First-principles data

PtIn2GeO6 in R3, +3.6% uniaxial strain along [0001] by MACE-MPA-0 (machine-learned potential) → stress along the uniaxial loading direction (positive for tension) 4.066 GPa
K6OSe2 in P-3m1, +1.5% shear strain between [1-100] and [0001] by HSE06 → lowest photon energy hν with α ≥ 10 μm⁻¹ 3.860 eV, R at 589 nm 10.16 %, refractive index at a wavelength of 589 nm 1.936, extinction coefficient k at 589 nm 0.000, refractive index at a wavelength of 193 nm 1.990, extinction coefficient k at 193 nm 1.518
lanthanum orthotantalate (LaTaO4) in Pbca, no. 61, ε_biax = +2.4% in the (001) plane, all other strains zero by r2SCAN → calculated band gap Eg 3.52 eV
scheelite-type lanthanum orthoarsenate, lattice fixed to that of LaSbO4 by HSE06 → average nearest-neighbour interatomic distance 1.854 Å, ⟨dNN⟩ (As site, 4-fold coordination) 1.715 Å
MgGa6Al in P4/mmm, at 7.5 GPa by LDA → density of states within about 0.2 eV of the Fermi energy 0.348 states/eV per atom
MgMn3Hg2Te6 in C2, no. 5 by PET-OMat-S (machine-learned potential) → compression modulus 36 GPa
SrYZn2Ga2 in P-3m1, no. 164 by MS1 (remark: doubtful: it includes the strain energy of another functional's geometry) → enthalpy of formation -0.54 eV per atom
lithium aluminum disulfide (LiAlS2) in I-42d, no. 122 by r2SCAN → lowest q = 0 optical phonon frequency ν_opt (minus sign if imaginary) 138.3 1/cm
Na2Al2As3 in P21/c, +2.4% biaxial strain in the (010) plane by PET-MAD-S 1.6 (machine-learned potential) → ΔE vs. the undeformed cell 5.993 meV/atom, mean in-plane stress σ∥ (positive = tensile) 1.688 GPa
Mg3Cd2HgSe6 in P3m1, no. 156, at 8 GPa by r2SCAN → harmonic mean of the directional hole effective masses 0.400 mₑ
TaTe2 in Pa-3 by rVV10 → density of states within about 0.4 eV of the Fermi energy 1.295 states/eV per atom, energy relative to the 1T phase 353.9 meV/atom
CaLaLiIn in F-43m by OFR2 → density of states within about 0.4 eV of the Fermi energy 0.644 states/eV per atom
LiMgLa2Co2Si4 in C222, no. 21 by PET-OMat-S (machine-learned potential) → atomic volume 17.7 Å3/atom
antimony tritelluride (Sb2Te3) in R-3c, no. 167, under uniaxial strain of -2% in the [1-100] direction by TM → ΔE vs. the undeformed cell -7.117 meV/atom, stress along the uniaxial loading direction (positive for tension) 0.514 GPa
Ti3STe5 in P3m1, +3% biaxial strain in the (0001) plane by HSE06+D3(BJ) → density of states within about 0.2 eV of the Fermi energy 0.214 states/eV per atom
Sc2ZrPd in P4/mmm, -0.5% biaxial strain in the (001) plane by LDA (remark: doubtful: the average over energy may be far from the value at the Fermi level itself, and can even change the other way) → density of states within about 0.2 eV of the Fermi energy 1.165 states/eV per atom
CaAgBi in P-6m2, no. 187 by SCAN → density of states within about 0.2 eV of the Fermi energy 0.187 states/eV per atom
C2H2BClF3N in P-1, no. 2, at 1 GPa by r2SCAN+D3(BJ)-ATM → atomic volume 11.5 Å3/atom; vs experiment: C2H2BClF3N (P-1) at ambient pressure: volume = 12.98 Å³/atom (173 K, diffraction)
KCNS in Pbcm, no. 57, under uniaxial strain of +3% in the [100] direction by HSE06@PBE → calculated band gap Eg 5.20 eV
C12H10CuN12 in P-1, no. 2, -0.75% equibiaxial strain in (001) by PET-OMat-S+D3(BJ) (machine-learned potential) → ΔE vs. the undeformed cell 0.061 meV/atom, mean in-plane stress σ∥ (positive = tensile) -0.138 GPa
MnFe4Pt3 in Pm, no. 6, +2% equibiaxial strain in (001) by PBEsol → atomic volume 13.0 Å3/atom
stannite Ag2ZnGeS4 by PBEsol → lowest q = 0 optical phonon frequency ν_opt (minus sign if imaginary) 41.89 1/cm
Ag3Mn3VSe8 in R-3m, no. 166 by PBEsol → a 7.234 Å, c-axis lattice parameter 19.65 Å, density ρ 6.552 g/cm³, average nearest-neighbour interatomic distance 2.578 Å
Mg2HfZrN4 in P2/m, no. 10, -2% equibiaxial strain in (001) by HSE06 → effective mass of electrons 0.34 mₑ